According to DFT-PBEsol, L21 MnCo2Al (+1.5% biaxial strain in the (001) plane) has a net magnetic moment μ of 1.00 μB/atom. In experiments on unstrained MnCo2Al (Fm-3m), the saturation moment per atom is 0.99 μB (polycrystal, 5 K, SQUID magnetometry).

At the MACE-MPA-0 (machine-learned potential) level, intermetallic ScAgZnAl in No. 216 shows an aggregate compressional wave velocity VP of 4.537 km/s, an aggregate shear-wave velocity VS of 2.178 km/s and a Debye temperature from elastic constants of 282.5 K.

At the DFT-PBEsol level, intermetallic CeIrAl4Ga2 in No. 123 (+6.75% shear strain between [110] and [001]) shows a density of states within about 0.2 eV of the Fermi energy of 0.918 states/eV per atom, a strain energy of 17.14 meV per atom and a shear stress of 4.498 GPa.

At the TPSS level, intermetallic MoCo in No. 221 (on the lattice of TiCo) shows a net magnetic moment μ of 1.09 μB/atom.

At the r²SCAN+SOC level, intermetallic AgCuCd4 in No. 12 shows a density of states within about 0.2 eV of the Fermi energy of 0.206 states/eV per atom.

At the DFT-r2SCAN level, Zr4Te3Se5 in No. 6 shows a mass density of 5.526 g/cc, a mean nearest-neighbor separation of 2.714 Å, an a-axis lattice constant of 6.500 Å, a unit cell dimension b of 3.901 Å, a cell length c of 13.54 Å and a conventional unit cell angle β of 91.69 deg.

At the SevenNet-0 (machine-learned potential) level, the barium gold palladium germanide BaAuPdGe2 in No. 119 (remark: without LO-TO splitting) shows a highest-frequency Γ mode without LO–TO splitting of 151 cm-1.

At the DFT-r2SCAN level, the vanadium cobalt nickel silicide VCoNiSi3 in No. 160 (+0.75% uniaxial strain along [1-100]) shows an average volume per atom of 13.0 Å³ per atom.

According to DFT-HSE06, the rubidium indium bismuth bromide Rb2InBiBr6 in No. 225 (on the lattice of Rb2InBiI6) has a calculated minimum direct band gap of 2.471 eV and a median optical transition energy of 5.400 eV.

At the DFT-r2SCAN level, Ga4SiC4 in No. 186 (-0.75% biaxial strain in the (0001) plane) (remark: doubtful: two programs disagree under PBEsol) shows a strain energy of 1.977 meV per atom.

At the DFT-HSE06 level, intermetallic TiTaCo3Ag in No. 160 shows a net magnetic moment μ of 1.15 μB/atom.

According to r²SCAN+SOC, Hf6Al2PN in No. 12 has a density of states within about 0.2 eV of the Fermi energy of 0.479 states/eV per atom.

At the PET-MAD-S 1.6+D3(BJ) (machine-learned potential) level, MgZn3Po4 in No. 215 shows an E_f of -0.39 eV per atom.

At the DFT (LDA) level, alpha-Mg2V2O7 in P21/c (-2% uniaxial strain along [010]) shows a calculated minimum direct band gap of 3.170 eV.

According to PET-OMat-S (machine-learned potential), intermetallic VFe2Ni5 in No. 139 has an average volume per atom of 11.2 Å³ per atom.

At the DFT-HSE06 level, MgCd3TeSe3 in No. 160 shows a calculated energy gap of 1.80 eV.

According to DFT-HSE06, intermetallic Ag2AuIn4 in No. 12 (remark: doubtful: it includes the strain energy of another functional's geometry) has an E_f of -0.07 eV per atom.

According to DFT-PBEsol, Ti3HfCN3 in P4/mmm has an E_f of -1.65 eV per atom.

At the DFT-PBEsol level, Sn3Hg3Se2Te4 in No. 12 (C2/m order with 50% unlike pairs) shows an E_f of -0.21 eV per atom.

At the DFT-PBEsol level, DyCuPb in P63mc shows an E_f of -0.41 eV per atom.

According to DFT-r2SCAN, the vanadium cobalt silicide V5CoSi2 in No. 115 (+3.6% uniaxial strain along [110], other dimensions held) has a density of states within about 0.2 eV of the Fermi energy of 0.752 states/eV per atom and an axial stress under uniaxial loading (tensile positive) of 12.33 GPa.

At the r²SCAN+rVV10 level, Ti2ZrSe2Te4 in P3m1 (-0.8% biaxial strain in the (0001) plane) shows an out-of-plane strain ε⊥ for the (0001) orientation of 0.550 %.

According to HSE06+D3, C6H3Cl3 in C2/c (at 4 GPa) has an a-axis lattice constant of 8.987 Å, a unit cell dimension b of 10.75 Å, a cell length c of 6.464 Å, a mass density of 2.081 g/cc, a mean nearest-neighbor separation of 1.309 Å and a minimum first-shell coordination distance d_min of H of 1.079 Å.

At the rMS-RPBEl level, WMoO5 in Pmma shows a density of states within about 0.4 eV of the Fermi energy of 0.449 states/eV per atom.

At the DFT-PBEsol level, Sr2ZnO2I2 in No. 12 shows an E_f of -2.10 eV per atom.

According to r²SCAN+D3(BJ), SbO2IF8 in No. 14 (at 4 GPa) has an average volume per atom of 11.9 Å³ per atom. Experiment gives SbO2IF8 (P21/c) at ambient pressure a volume of 14.60 Å³/atom (diffraction).

According to DFT-r2SCAN, Na4C4P3N in No. 25 has a ΔE relative to the Fmm2 configuration of -14.51 meV per atom.

At the DFT-PBEsol level, B-type scandium oxide in No. 12 (at 3 GPa) shows a calculated energy gap of 3.54 eV. In the lab, Sc2O3 (Ia-3) at ambient pressure shows a band gap of 5.7 eV.

At the HSE06+D3 level, CS2 in Pnma (at 1.5 GPa) shows a maximum first-shell S–neighbour separation r_max of 1.540 Å and a change in cell volume of -19.57 %.

According to vdW-DF3-opt1, Cu5PtNi2 in I4/mmm has an average volume per atom of 11.6 Å³ per atom.

At the DFT-HSE06 level, Sr2SnCl8 in C2/m shows a calculated minimum direct band gap of 3.404 eV, a direction-averaged hole mass mh (harmonic mean) of 1.313 m_0 and a median optical transition energy of 10.25 eV.

According to evGW@r²SCAN, CuNCO in No. 11 (-1.5% biaxial strain in the (001) plane) has a calculated minimum direct band gap of 5.318 eV.